First-principles data

Within r2SCAN meta-GGA, Ta2Nb2C3 [C2/m, #12] is found to have a volume of 12.5 Å³ per atom.
Within r2SCAN meta-GGA, RbN [I4_1/amd, #141] is found to have a volume of 35.6 Å³ per atom.
Within r2SCAN meta-GGA, GaNb3N6 [F222, #22] is found to have a volume of 11.0 Å³ per atom.
MnAl3Ge [P2_1, #4] was studied in r2SCAN meta-GGA, where its volume equals 15.0 Å³ per atom.
Within r2SCAN meta-GGA, MgCoC [P3, #143] is found to have a volume of 13.7 Å³ per atom.
Within r²SCAN+U, Zn4TiO5 [P6_3/mmc, #194] is found to have a volume of 12.1 Å³ per atom.
Within r2SCAN meta-GGA, PdB3 [P63/mmc] is found to have a volume of 8.4 Å³ per atom.
Si3B4 [P-1, #2] was studied in r2SCAN meta-GGA, where its volume equals 12.8 Å³ per atom.
Within r2SCAN meta-GGA, CoBeSi [Cmcm] (no spin) is found to have a volume of 9.7 Å³ per atom.
Within rev-vdW-DF2, Au2AlP3S12 [P-42m] is found to have a volume of 27.2 Å³ per atom.
Y2Cu2MgS5 [Cmcm] was studied in r²SCAN+rVV10, where its volume equals 20.4 Å³ per atom.
CuGe2Sb2 [P4/mmm, #123] was studied in r²SCAN+rVV10, where its volume equals 21.6 Å³ per atom.
Within r2SCAN meta-GGA, Zr4TaB2 [Pm, #6] is found to have a volume of 17.2 Å³ per atom.
CoGa2 [Fm-3m, #225] was studied in DFT-LDA, where its volume equals 14.1 Å³ per atom.
In (indium) [Fddd, #70] (spin polarization neglected) was studied in r2SCAN meta-GGA, where its volume equals 27.0 Å³ per atom. When In (I4/mmm) is measured, the volume is 26.02 Å³/atom (diffraction).
GaMoO4 [I4_1md, #109] was studied in r²SCAN+U, where its volume equals 10.6 Å³ per atom.
Within r2SCAN meta-GGA, Ta2Zn4N [P3, #143] is found to have a volume of 13.9 Å³ per atom.
Zr2IrSn [P2_1/m, #11] was studied in r2SCAN meta-GGA, where its volume equals 21.7 Å³ per atom.
Sr2CuTaO6 [R-3, #148] was studied in PBE0, where its volume equals 12.1 Å³ per atom.
TiNb2O5 [P1, #1] was studied in r²SCAN+U, where its volume equals 11.4 Å³ per atom.
Within r2SCAN meta-GGA, GdZrO4 [C2/m] is found to have a volume of 12.7 Å³ per atom.
Within r²SCAN+U, KMn3Fe2O8(OH)3 [Cmc2_1, #36] is found to have a volume of 9.6 Å³ per atom.
Hf3N4 [Cmcm] was studied in r2SCAN meta-GGA, where its volume equals 11.9 Å³ per atom. Experimentally, Hf3N4 (I-43d) has a volume of 10.75 Å³/atom (diffraction).
Within r2SCAN meta-GGA, K2LiIrH6 [Fm-3m, #225] is found to have a volume of 12.0 Å³ per atom.